First-principles data

Compound & Symmetry & System & Theory & Remark & Mean atomic volume [Å³ per atom] & lab value \\
\hline
wurtzite AlSb & P63mc & - & PET-MAD-S 1.6 (machine-learned potential) & - & 29.5 & AlSb (F-43m): volume 28.86 Å³/atom (diffraction) \\
CoNi$_{2}$InSb & P3m1 & - & PET-OMat-S (machine-learned potential) & - & 15.7 & - \\
Nb & Im$\bar{3}$m & -1.5% uniaxial strain along [001] & DFT (PBEsol) & - & 17.4 & unstrained Nb (Im-3m): volume 17.98 Å³/atom (diffraction) \\
Tl2BaSn2Te4 & C2/m & - & MS1 & - & 36.7 & - \\
HfSe & F-43m & - & DFT (r2SCAN) & - & 26.2 & - \\
Zn$_{7}$S$_{3}$SeTe$_{3}$ & R3m & - & DFT (r2SCAN) & - & 23.8 & - \\
KCd4Sb3 & P4/mmm & - & DFT (LDA) & - & 28.3 & - \\
Sr$_{2}$Cu$_{2}$ZnO$_{2}$S$_{2}$ & I4/mmm & - & MACE-MPA-0 (machine-learned potential) & - & 16.4 & - \\
ordered Si$_{2.5}$Ge$_{1.5}$C & R3m & - & DFT (PBEsol) & - & 16.4 & - \\
Ca$_{2}$PtH$_{4}$ & I4/mmm & - & PET-OMAD-S (machine-learned potential) & - & 11.8 & - \\
SnGeSeTe & R3m & at 1.5 GPa & DFT (r2SCAN) & - & 27.0 & - \\
Ca$_{2}$PdSe & R$\bar{3}$m & - & DFT (PBEsol) & - & 24.9 & - \\
AlInSbBi & Pmm2 & -1.6% biaxial strain in the (010) plane & DFT (PBEsol) & - & 32.6 & - \\
Sr2ThLi2Te5 & C2/m & - & SevenNet-l3i5 (machine-learned potential) & - & 32.6 & - \\
FeBe$_{3}$ & P4/mmm & -1.6% uniaxial strain along [110] & DFT (r2SCAN) & not the ground state & 8.4 & - \\
Ta$_{3}$ZrVN$_{5}$ & P3m1 & - & DFT (r2SCAN) & - & 10.6 & - \\
Ba$_{2}$CuO$_{2}$I & R$\bar{3}$m & - & DFT (r2SCAN) & - & 27.8 & Ba2CuO2I (P21/m): volume 28.10 Å³/atom (diffraction) \\
SrMg$_{2}$PtIn & I4mm & - & OFR2 & - & 24.1 & - \\
NaAgF$_{2}$ & P2$_{1}$/m & -1% uniaxial strain along [100] & r2SCAN+D3(BJ) & - & 13.0 & - \\
CuCN & P6mm & - & PET-OMAD-S+D3(BJ) (machine-learned potential) & doubtful: it relaxed to a cell whose proportions differ from the given one's by over 8% & 13.4 & - \\
CsRb$_{2}$As & Fm$\bar{3}$m & - & PBEsol+D3(BJ) & - & 34.8 & - \\
Ba$_{2}$AuIn$_{3}$ & Cm & at 4 GPa & DFT (LDA) & - & 26.5 & - \\
ordered Ga$_{2}$Te$_{1.5}$Se$_{1.5}$ & P1 & at 2 GPa & CHGNet 0.3.0+D3(BJ) (machine-learned potential) & - & 25.2 & - \\
LaPtSi3 & Fmm2 & - & DFT (PBEsol) & - & 18.0 & - \\
TiSnTe$_{4}$ & P3m1 & - & HSE06+D3(BJ) & - & 27.7 & - \\
Rb2AuI & Fm-3m & - & hybrid DFT (HSE06) & - & 41.1 & - \\
Ba2SrZnS4 & Cmmm & - & DFT (PBEsol) & - & 27.8 & - \\
W$_{4}$Nb & P$\bar{1}$ & - & DFT (r2SCAN) & - & 16.2 & - \\
Pt$_{2}$CdGa$_{2}$ & P$\bar{3}$m1 & - & rev-vdW-DF2 & - & 17.9 & - \\
Y$_{2}$Ni$_{2}$Te & P$\bar{6}$m2 & -2% biaxial strain in the (0001) plane & HSEsol+SOC & - & 21.2 & - \\
Sc$_{4}$BiSb$_{3}$ & Cmmm & - & DFT (PBEsol) & - & 24.9 & - \\
ordered Ga$_{0.2}$Al$_{0.8}$N & Immm & at 9 GPa & DFT (PBEsol) & - & 8.2 & - \\